NiCr2O4 [Fd-3m] by DFT (PBEsol) -> B0 199 GPa; vs experiment: NiCr2O4 (I41/amd): bulk modulus = 183 GPa (powder, 300 K, synchrotron XRD in helium-loaded diamond-anvil cell)
alpha-nickel(II) sulfide [P63/mmc, hexagonal] by r²SCAN0 -> B0 111 GPa; vs experiment: bulk modulus = 156 GPa (NiAs type, isothermal, powder XRD)
indium vanadate-III by PET-OMat, Reuss's bound at 300 K, on a structure that the potential relaxed and DFT didn't -> B0 70 GPa; vs experiment: bulk modulus = 69 GPa (CrVO4-type)
perovskite calcium stannate by vdW-DF2 -> B0 130 GPa; vs experiment: bulk modulus = 167.2 GPa (powder, ultrasonic interferometry)